{"formula": "wurtzite indium arsenide", "xc": "MACE-MPA-0 (machine-learned potential)", "shear modulus (Hill average) [GPa]": 22.25, "Young's modulus (Hill average) [GPa]": 58.50, "elastic constant C11 [GPa]": 82.61, "elastic constant C12 [GPa]": 43.92, "elastic constant C13 [GPa]": 29.14, "elastic constant C33 [GPa]": 104.4, "measured": "InAs (F-43m): shear modulus 28 GPa, Young's modulus 76 GPa (polycrystal)"}
{"formula": "CuAu-I Al0.5Ga0.5As", "xc": "PBE", "remark": "without LO-TO splitting", "highest zone-center phonon frequency [cm⁻¹]": 358}
{"formula": "HfZrO4", "sg": "Pc", "xc": "MACE-MPA-0 (machine-learned potential)", "formation energy [eV per atom]": -3.61}
{"formula": "YScGaN3", "sg": "Cm", "case": "-2% biaxial strain in the (001) plane", "xc": "PBEsol", "mean electron effective mass [electron masses]": 0.25}
{"formula": "W2PtNi", "sg": "Pmmm", "case": "+1% biaxial strain in the (001) plane", "xc": "EAM (force field)", "volume [Å³ per atom]": 15.4}
{"formula": "ScAuK2Cl6", "sg": "#225", "xc": "LAK", "remark": "doubtful: it includes the strain energy of another functional's geometry", "formation energy [eV per atom]": -1.94}
{"formula": "TlScS2", "sg": "#194", "case": "biaxially strained by +2.4% in the (10-10) plane, cell otherwise fixed", "xc": "PET-OMat-S (machine-learned potential)", "energy relative to the unstrained cell [meV/atom]": 9.947, "mean in-plane stress, positive in tension [GPa]": 2.643}
{"formula": "ordered Sn0.5Si0.5O2", "sg": "#5", "case": "+1% biaxial strain parallel to (010)", "xc": "LDA", "remark": "doubtful", "hole mass (harmonic mean over directions) [m_e]": 6.512}
{"formula": "ZrSn3Se8", "sg": "R-3m", "xc": "PET-OMat-S (machine-learned potential)", "lowest optical phonon at the zone centre (negative if imaginary) [cm⁻¹]": 30.74}
{"formula": "MoWS3Se", "case": "nanosheet, uniaxially strained in-plane by -1.6%, normal to a shortest lattice vector", "xc": "PBEsol", "calculated band gap [eV]": 1.77}
{"formula": "ordered Sn0.25Si0.75O2", "sg": "#10", "case": "-0.8% biaxial strain parallel to (001)", "xc": "PBEsol", "lattice constant a [Å]": 4.275, "lattice constant b [Å]": 2.794, "lattice constant c [Å]": 8.846, "density [g/cm³]": 5.201, "mean distance to the nearest neighbour [Å]": 1.811, "shortest distance from Si to its first shell of neighbours [Å]": 1.788}
{"formula": "Sb2FeGaO6", "sg": "#146", "case": "biaxially strained by -4.5% in the (0001) plane, cell otherwise fixed", "xc": "PBE", "mean distance to the nearest neighbour [Å]": 1.947, "shortest distance from O to its first shell of neighbours [Å]": 1.906, "longest distance from O to its first shell of neighbours [Å]": 2.184}
{"formula": "NbFeTe4", "sg": "#6", "xc": "rev-vdW-DF2", "lattice constant a [Å]": 6.232, "lattice constant b [Å]": 3.638, "lattice constant c [Å]": 12.96, "density [g/cm³]": 7.450, "mean distance to the nearest neighbour [Å]": 2.655, "β of the conventional cell [°]": 90.15}
{"formula": "Ni2Pt3Co5", "sg": "#10", "xc": "MACE-MPA-0 (machine-learned potential)", "volume [Å³ per atom]": 12.6}
{"formula": "wurtzite aluminum arsenide", "sg": "#186", "xc": "CHGNet 0.3.0 (machine-learned potential)", "remark": "without LO-TO splitting", "highest zone-center phonon frequency [cm⁻¹]": 202, "measured": "AlAs (zinc blende, F-43m): highest zone-centre phonon 363 cm⁻¹ (Raman)"}
{"formula": "K3NbO8", "sg": "I-42m", "case": "-1% biaxial strain in the (110) plane", "xc": "PBEsol", "volume [Å³ per atom]": 14.8}